formula  space group  case  theory  remark  result  measured
GdFe2  F-43m  -  LDA (VWN)  -  net magnetic moment μ 0.96 μB per atom  GdFe2 (Fd-3m): net moment 1.31 μB/atom (at 5 K, by SQUID magnetometry, on a polycrystal)
orthorhombic Ti2TaPd3Ge3  Amm2, orthorhombic  -  LDA (VWN)  -  DOS near E_F (about ±0.2 eV) 0.525 states/eV per atom  -
ScSbO4  Cmmm  -  MACE-MPA-0 (machine-learned potential)  -  G_Hill 84.13 GPa; isotropic Young's modulus in the Voigt–Reuss–Hill (VRH) scheme 215.0 GPa; Poisson's ratio ν_H in the Hill approximation 0.278; longitudinal wave velocity of the polycrystalline aggregate 7.252 km/s; transverse acoustic velocity v_T in polycrystalline form 4.025 km/s; Debye temperature (elastic) 578.3 K  -
cubic LiLuPtSn  F-43m, cubic  -  PBEsol  -  directional harmonic mean hole mass ⟨1/m_h*⟩⁻¹ 0.243 m0; G_Hill 60.24 GPa; isotropic Young's modulus in the Voigt–Reuss–Hill (VRH) scheme 152.9 GPa; elastic stiffness constant C11 158.3 GPa; elastic stiffness constant C12 86.60 GPa  -
orthorhombic Sb2O3  Fdd2, orthorhombic  -  PBEsol  -  softest optical mode frequency at q = 0 (negative if unstable) 27.75 cm⁻¹; direction-averaged optical dielectric constant 3.582; directionally averaged long-wavelength refractive index 1.893  Sb2O3 (senarmontite, Fd-3m): refractive index 2.09 (at 589 nm)
monoclinic CaZrP2O8  C2/m, monoclinic  -  r2SCAN0  -  computed band gap 6.70 eV  -
tetragonal La2YAlN  P4/mmm, tetragonal  -  r2SCAN  -  transverse acoustic velocity v_T in polycrystalline form 3.048 km/s; Debye temperature (elastic) 343.8 K  -
orthorhombic ordered CsLaZn0.5Cd0.5S3  Amm2, orthorhombic  -  PBEsol  -  Debye temperature (elastic) 170.8 K  -
hexagonal ScVB4  P6/mmm, hexagonal  -  PET-OMAD-S (machine-learned potential)  -  G_Hill 215.8 GPa; isotropic Young's modulus in the Voigt–Reuss–Hill (VRH) scheme 485.6 GPa; elastic stiffness constant C11 559.1 GPa; elastic stiffness constant C12 55.70 GPa; elastic stiffness constant C13 94.07 GPa; elastic stiffness constant C33 363.4 GPa  -
rhombohedral Ga5Al2As4Sb3  R3m, rhombohedral  -  HSE06  -  formation energy per atom -0.36 eV per atom  -
tetragonal B4P2AsSb  P-4m2, tetragonal  -  PBEsol  -  K_0 143 GPa  -
tetragonal Rb2SeBr4  I4/mmm, tetragonal  under biaxial strain of +2% in the (110) plane, other dimensions fixed  evGW0@r2SCAN  -  computed band gap 4.55 eV  -
hexagonal W4GaGeC2  P-6m2, hexagonal  -  r2SCAN  -  phonon-limited in-plane resistivity ρ_ab at 300 K 31.66 μΩ-cm; phonon contribution to the c-axis resistivity at 300 K 91.00 μΩ-cm; electron-phonon coupling strength λ 1.075; electronic MFP λ_e (T = 300 K) 2.722 nm  -
cubic Ba3GeN  Pm-3m, cubic  -  PET-OMAD-S (machine-learned potential)  -  formation energy per atom -0.40 eV per atom  -
L12 Fe3Ga  Pm-3m  -  r2SCAN  without LO-TO splitting  ω_max(Γ) 309 cm⁻¹  -
trigonal CrNbWN3  P3m1, trigonal  -  r2SCAN  not the ground state; doubtful  ρ 10.51 g/cm3; average nearest-neighbor distance ⟨d_NN⟩ 2.122 Å; a 2.859 Å; unit cell dimension c 8.277 Å; average distance from the Nb site to its 6 nearest neighbors 2.221 Å  -
rhombohedral Bi2Se3  R-3m, rhombohedral  -4.5% [0001] uniaxial strain, lateral dimensions fixed  r2SCAN+D3(BJ)  -  softest optical mode frequency at q = 0 (negative if unstable) 44.21 cm⁻¹  -
hexagonal NaAlAsH  P6_3mc, hexagonal  -  CAM-B3LYP  -  elastic stiffness constant C33 45.13 GPa; elastic stiffness constant C44 18.32 GPa; Poisson's ratio ν_H in the Hill approximation 0.224; longitudinal wave velocity of the polycrystalline aggregate 5.175 km/s; transverse acoustic velocity v_T in polycrystalline form 3.087 km/s; Debye temperature (elastic) 383.4 K  -
rhombohedral Lu2AsBi  R-3m, rhombohedral  under biaxial strain of +2.4% in the (0001) plane, other dimensions fixed  PBEsol  without LO-TO splitting  ω_max(Γ) 156 cm⁻¹  -
rhombohedral PdPt2Te3Se3  R3, rhombohedral  -  optB88-vdW  -  formation energy per atom -0.35 eV per atom  -
trigonal ScPd2In2  P-3m1, trigonal  -  LDA  -  DOS near E_F (about ±0.2 eV) 0.351 states/eV per atom  -
monoclinic Al2SSe2  C2/m, monoclinic  -  TASK  -  computed direct gap E_g,dir 2.560 eV  -
purple plague (AuAl2)  -  (001) in-plane biaxial strain of +2.4%  PBEsol  -  V/N 18.4 A^3/atom  unstrained AuAl2 (Fm-3m): volume 18.00 Å³/atom (diffraction)
tetragonal ordered ZrIn0.5Al0.5  P4/mmm, tetragonal  (100) in-plane biaxial strain of +1%  HSE06  -  V/N 20.8 A^3/atom  -
rhombohedral InGeTe2  R-3m, rhombohedral  uniaxial strain ∥ [1-100]: +1%  r2SCAN  -  V/N 28.4 A^3/atom  -
tetragonal Ta8Si3C  P422, tetragonal  -  HSE06  without LO-TO splitting  ω_max(Γ) 480 cm⁻¹  -
orthorhombic NiB  Pnma, orthorhombic  -  r2SCAN  -  DOS near E_F (about ±0.2 eV) 0.374 states/eV per atom  -
Li2ZnSiSe4  I-4  on the lattice of Li2CdSiSe4  HSE06  without LO-TO splitting  ω_max(Γ) 408 cm⁻¹  -
Cu2CdSiS4  Pmn21  -0.75% uniaxial strain along [010]  PBEsol  -  V/N 18.6 A^3/atom  unstrained Cu2CdSiS4 (Pmn21): volume 19.24 Å³/atom (diffraction)
orthorhombic Mo2RhPt  Pmmm, orthorhombic  -  MS-PBEl  -  computed band gap 0.00 eV  -
cubic CsK2Sb  Fm-3m, cubic  -  LDA  -  formation energy per atom -0.49 eV per atom  -
rhombohedral HgGa4P4Te  R3m, rhombohedral  (0001) in-plane biaxial strain of -3.6%  PBEsol  -  DOS near E_F (about ±0.2 eV) 0.159 states/eV per atom; E(ε) − E(0) 24.64 meV/atom; mean in-plane stress (negative in compression) -4.885 GPa  -